hexagonal MoSSe (P-6m2) was studied in PBE+D3(BJ), where its lattice constant a equals 3.211 Å, its lattice constant c equals 12.41 Å, its density equals 6.205 g/cm³ and its mean distance to the nearest neighbour equals 2.464 Å. ZrMoS4 (P-6m2) (+1% biaxial strain in the (0001) plane) was studied in rev-vdW-DF2, where its calculated band gap equals 0.00 eV. Within PBE0, rock-salt YN (Fm-3m) is found to have a calculated band gap of 1.79 eV. As measured, it has a band gap of 1.5 eV. tetragonal Ba2BiNbO6 (P4/mmm) (at 8 gigapascals) was studied in GGA-PBE, where its calculated band gap equals 0.00 eV. In the lab, Ba2BiNbO6 (double perovskite, R-3) shows a band gap of 2.8 eV (film, 300 K, UV-vis-NIR absorption). Within LDA (VWN), orthorhombic HfTi3Si2Ge2 (Pmmm) is found to have a calculated band gap of 0.00 eV. FeCoB (Ima2) (+1.5% biaxial strain in the (001) plane) was studied in r²SCAN, where its calculated band gap equals 0.00 eV. Within SevenNet-l3i5 (machine-learned potential), In2Ga3P5 (R3m) (remark: without LO-TO splitting) is found to have a highest zone-center phonon of 344 cm⁻¹. Within GGA-PBEsol, tetragonal MoMn3Zn4 (P4/mmm) is found to have a density of 8.185 g/cm³, a mean distance to the nearest neighbour of 2.554 Å, a lattice constant a of 6.193 Å, a lattice constant c of 2.763 Å and a mean distance from the Mo site to its 8 nearest neighbours of 2.660 Å. orthorhombic Al4PSb3 (Pmm2) was studied in GGA-PBE, where its volume equals 27.6 Å³ per atom. Within r²SCAN, rhombohedral Ca3NiIrO6 (R-3c) is found to have a largest spin moment on one atom of 1.580 μB. tetragonal La2MnCoSi2 (P-4m2) (uniaxial strain ε = +2.4% along [110]) was studied in GGA-PBEsol, where its density of states within about 0.2 eV of the Fermi level equals 0.884 states/eV per atom and its energy relative to the unstrained cell equals 6.169 meV/atom. monoclinic GaIn3O6 (Pm) was studied in HSE06@PBE, where its calculated band gap equals 2.42 eV. HfVN2 (P-6m2) was studied in PET-OMAD-S (machine-learned potential) (remark: without LO-TO splitting), where its highest zone-center phonon equals 676 cm⁻¹. Within PW91, trigonal Ge5C7 (P3m1) (at 4 gigapascals) is found to have a density of states within about 0.4 eV of the Fermi level of 0.144 states/eV per atom. tetragonal MgHgSe2 (P-4m2) was studied in HSEsol, where its calculated smallest direct gap equals 1.514 eV. B2 nickel monoaluminide (Pm-3m) (at 3 gigapascals) was studied in r²SCAN (remark: without LO-TO splitting), where its highest zone-center phonon equals 319 cm⁻¹.